First-principles data

Within r²SCAN, V<sub>11</sub>Mn<sub>8</sub>Al<sub>5</sub> in P4/nmm is found to have a bulk elastic modulus of 106 GPa. Within r²SCAN, vanadium nitride in P6<sub>3</sub>/mmc is found to have a bulk elastic modulus of 273 GPa. Experimentally, VN (Fm-3m) has a bulk modulus of 268 GPa (single crystal, film, Voigt-Reuss-Hill average of measured single-crystal elastic constants). Eu<sub>2</sub>Co<sub>4</sub>GeP<sub>3</sub> in P4mm was studied in r²SCAN, where its bulk elastic modulus equals 83 GPa. Within r²SCAN, Mn<sub>4</sub>CoGa in P4<sub>2</sub>/mmc is found to have a bulk elastic modulus of 105 GPa. Within r²SCAN, Pd<sub>6</sub>Cu<sub>7</sub> in P6<sub>3</sub>/mmc is found to have a bulk elastic modulus of 172 GPa. ThMn<sub>2</sub>GaGe in I4mm was studied in r²SCAN, where its bulk elastic modulus equals 95 GPa. Within r2SCAN+rVV10, Sr2HfS4 in P21/c is found to have a bulk elastic modulus of 61 GPa. Within r²SCAN, Cu<sub>4</sub>Ti<sub>3</sub>S<sub>6</sub> in P2<sub>1</sub>/m is found to have a bulk elastic modulus of 98 GPa. PaIr3B2 in P6/mmm was studied in r²SCAN, where its bulk elastic modulus equals 286 GPa. Within r²SCAN, Zr<sub>2</sub>Re<sub>3</sub>Zn in R-3m is found to have a bulk elastic modulus of 222 GPa. PdIn in P2<sub>1</sub>3 was studied in PBEsol, where its bulk elastic modulus equals 131 GPa. Within r²SCAN, Fe6Ir7Ga in R-3 is found to have a bulk elastic modulus of 256 GPa. KRu<sub>3</sub>Mo<sub>2</sub>O<sub>14</sub> in R-3m was studied in r2SCAN+U, where its bulk elastic modulus equals 42 GPa. Within r2SCAN+rVV10, CsRb<sub>3</sub>MgCr<sub>3</sub>Cl<sub>12</sub> in R-3 is found to have a bulk elastic modulus of 37 GPa. Ag<sub>2</sub>SeO<sub>2</sub> in R-3m was studied in r²SCAN, where its bulk elastic modulus equals 43 GPa. RaOs<sub>2</sub>O<sub>6</sub> in P-31m was studied in r²SCAN, where its bulk elastic modulus equals 99 GPa. Within r2SCAN+rVV10, ZnIn<sub>2</sub>P<sub>2</sub>Te in Imm2 is found to have a bulk elastic modulus of 64 GPa. calcium selenide in P6<sub>3</sub>/mmc was studied in r²SCAN, where its bulk elastic modulus equals 51 GPa. In the lab, CaSe (Fm-3m) shows a bulk modulus of 52 GPa (298 K, isothermal). Ni<sub>3</sub>WO<sub>6</sub> in R3 was studied in r2SCAN+U, where its bulk elastic modulus equals 182 GPa. Within r2SCAN+U, Cu<sub>4</sub>SiO<sub>6</sub> in I-42d is found to have a bulk elastic modulus of 134 GPa. Ti<sub>4</sub>Mn in R-3c was studied in r²SCAN, where its bulk elastic modulus equals 98 GPa. BaBi<sub>2</sub>O<sub>5</sub> in Cmcm was studied in r²SCAN, where its bulk elastic modulus equals 99 GPa. Pt<sub>2</sub>ThO<sub>4</sub> in I4<sub>1</sub>/a was studied in r²SCAN, where its bulk elastic modulus equals 203 GPa. Within r2SCAN+rVV10, SrGe2 in P63/mmc is found to have a bulk elastic modulus of 52 GPa.